Task: estimate the PBE0 result for AlIn₅P₄Sb₂ [P3m1] (+1.5% strain applied along the [11̄00] axis) (remark: doubtful).
Answer: calculated band gap E_g 0.31 eV

Task: estimate the DFT-LDA result for ordered Zr₁.₅Ti₁.₅Te₂ [Amm2] (-1% strain applied along the [100] axis).
Answer: volume 22.5 Å³ per atom

Q: What does r²SCAN give for 1T-VS2 [P-3m1]?
A: The magnetization M is 0.33 μ_B/atom.

Q: What does r²SCAN give for Zr₄O [Pm3̄m]?
A: The near-Fermi-level density of states (DOS, window half-width ≈ 0.2 eV) is 0.674 states/eV per atom.

Task: estimate the DFT-LDA result for Bi₄MgO₈ [P1̄].
Answer: calculated lowest direct bandgap 0.906 eV

Task: estimate the PET-MAD-S 1.6 (machine-learned potential) result for CsScBiH [P3m1].
Answer: shear modulus (VRH average) 11.75 GPa, Young's modulus (Voigt–Reuss–Hill average) 29.70 GPa, elastic stiffness c11 48.37 GPa, elastic stiffness c12 24.25 GPa, elastic stiffness c13 8.55 GPa and elastic stiffness c33 25.71 GPa

Task: estimate the GGA-PBEsol result for ordered Si₀.₅Sn₀.₅ [Imm2].
Answer: volume 28.3 Å³ per atom

Q: What does EV93 give for Mg₂Ca₄Te₅S [C2/m] (remark: doubtful)?
A: The effective mass of electrons is 0.55 m_e.

Q: What does r²SCAN give for TlRb₂NaBr₆ [R3̄] (with the lattice vectors of NaRb₂TlCl₆)?
A: The mean clamped-ion dielectric constant is 3.645 and the direction-averaged n(0) is 1.909.

Task: estimate the r2SCAN+rVV10 result for MoHf₃SSe₅Te₂ [Pm].
Answer: formation enthalpy -1.06 eV per atom

Q: What does GGA-PBEsol give for HfSe [P-6m2]?
A: The formation enthalpy is -1.28 eV per atom.

Task: estimate the HSE result for Ag2In5Al [I4/mmm] (remark: doubtful: it includes the strain energy of another functional's geometry).
Answer: formation enthalpy 0.08 eV per atom

Q: What does rev-vdW-DF2 give for SnHf₂SSe₅ [P3m1] (+2.4% strain along the [112̄0] axis, no transverse cell relaxation)?
A: The E_strain is 5.130 meV atom⁻¹ and the σ_uniaxial (tensile > 0) is 2.625 GPa.

Q: What does GGA-PBEsol give for In2GaAs2Sb [Cm] (remark: without LO-TO splitting)?
A: The ω_max(Γ) is 244 1/cm.

Task: estimate the r²SCAN result for Sn₂GaCuBa [I4mm].
Answer: electron-phonon resistivity at 300 K 17.3 uOhm cm

Task: estimate the r2SCANh result for In4N3P [P-43m] (remark: doubtful: the run may have ended in a false, metastable or unconverged electronic or spin state).
Answer: calculated lowest direct bandgap 0.209 eV

Q: What does PET-OMat-S (machine-learned potential) give for CsPbI3 [I4/mcm]?
A: The volume is 50.6 Å³ per atom.
Measurements on CsPbI3 (Pnma) find a volume of 44.39 Å³/atom (293 K, diffraction).

Task: estimate the PET-MAD-S 1.6 (machine-learned potential) result for Zn₂Cd₂Mg₂Te₅Se [C2].
Answer: bulk modulus B_0 42 GPa

Task: estimate the GGA-PBEsol result for HgCdMgSe₃ [P3m1] (remark: doubtful: the gap is so narrow that the bands may be inverted).
Answer: hole eff. mass (directional harmonic avg.) 0.079 m_e

Task: estimate the MACE-MPA-0+D3(BJ) (machine-learned potential) result for Hg₃As₂I₂ [C2/m] (P = 3 GPa).
Answer: volume 27.9 Å³ per atom

Task: estimate the PET-OMAD-S (machine-learned potential) result for 1T-nickel ditelluride [P3̄m1].
Answer: elastic stiffness c44 21.24 GPa, maximum zone-centre vibrational frequency of the computational cell 226.8 1/cm, Poisson's ratio ν_H in the Hill approximation 0.320, polycrystalline P-wave velocity 3.622 km/s, polycrystalline transverse sound velocity 1.865 km/s and Debye temperature derived from elastic moduli 222.0 K

Q: What does WC give for Gd3ScO [Pm-3m] (at 6 GPa) (remark: not the ground state)?
A: The magnetization M is 4.28 μ_B/atom.

Task: estimate the HSE result for Nb2Ru [P-3m1].
Answer: bulk modulus B_0 240 GPa

Q: What does HSE give for rutile tin dioxide [P4₂/mnm] (-3.6% (100) biaxial strain)?
A: The calculated lowest direct bandgap is 3.445 eV, the E_strain is 30.08 meV atom⁻¹ and the average in-plane stress (tensile positive) is -11.16 GPa.
Measurements on unstrained SnO2 (P42/mnm) find a band gap of 3.6 eV (300 K, optical).

Q: What does GGA-PBEsol give for Ta3ZrC4 [P-6m2]?
A: The lowest q = 0 optical phonon frequency ν_opt (minus sign if imaginary) is 68.74 1/cm, the phonon resistivity ρ_ph perpendicular to c at T = 300 K is 55.58 uOhm cm, the phonon-limited resistivity along the c axis at 300 K is 35.53 uOhm cm, the electron-phonon coupling constant λ is 0.978 and the conduction-electron mean free path at 300 K is 3.402 nm.

Task: estimate the HSE result for chalcopyrite cadmium tin arsenide (-0.8% (110) biaxial strain).
Answer: calculated lowest direct bandgap 0.318 eV, E_strain 1.320 meV atom⁻¹ and average in-plane stress (tensile positive) -0.863 GPa
In the lab, unstrained CdSnAs2 (chalcopyrite, I-42d) shows a band gap of 0.26 eV (298 K).

Task: estimate the SevenNet-0 (machine-learned potential) result for Ru4Cu3NiP4 [P-43m] (on the lattice of Ru4NiPd3P4) (remark: without LO-TO splitting).
Answer: ω_max(Γ) 310 1/cm

Task: estimate the r2SCAN+D3(BJ)-ATM result for NaBC [P63/mmc] (+3% biaxial strain in the (0001) plane).
Answer: lowest q = 0 optical phonon frequency ν_opt (minus sign if imaginary) 162.6 1/cm, mean clamped-ion dielectric constant 8.036 and direction-averaged n(0) 2.835

Task: estimate the r2SCAN+rVV10 result for Ta₂LuLaO₈ [C2] (remark: doubtful).
Answer: effective mass of electrons 1.55 m_e

Task: estimate the PET-OMat-S (machine-learned potential) result for Ga₂CuNiCo [P3m1].
Answer: shear modulus (VRH average) 50.48 GPa, Young's modulus (Voigt–Reuss–Hill average) 134.1 GPa, elastic stiffness c11 208.6 GPa, elastic stiffness c12 106.3 GPa, elastic stiffness c13 73.67 GPa and elastic stiffness c33 247.3 GPa

Task: estimate the r²SCAN result for CaSr₃K₂Rb₂As₄ [Fmm2] (remark: without LO-TO splitting).
Answer: ω_max(Γ) 207 1/cm

Task: estimate the GW (G₀W₀@r2SCAN) result for ZnHg₂BeTe₄ [R3m] (+2.4% (101̄0) biaxial strain).
Answer: calculated band gap E_g 0.49 eV